DFT results

Crystal & Space group & System & Theory & Calculated electronic band gap [eV] & measured \\
\hline
Ge$_2$SnN$_4$ & R3m, #160 & - & HSE06 & 2.2 & - \\
CaF2 & Fm-3m & - & B3LYP & 9.8 & band gap 12.0 eV \\
SnSi$_2$O$_6$ & C2, #5 & at p = 9 GPa & PBEsol & 3.2 & - \\
Ti$_2$CdSi & Pmmm, #47 & - & PBE & 0.0 & - \\
K$_4$MnPtF$_{12}$ & R-3m, #166 & - & r²SCAN & 2.7 & - \\
In$_2$Ga$_3$AlSb$_6$ & P3m1, #156 & - & PBE & 0.0 & - \\
AlB$_3$As$_4$ & Pmm2, #25 & at p = 1.5 GPa & rev-vdW-DF2 & 0.0 & - \\
Au2S & Pn-3m & at 6 GPa & r²SCAN & 2.1 & - \\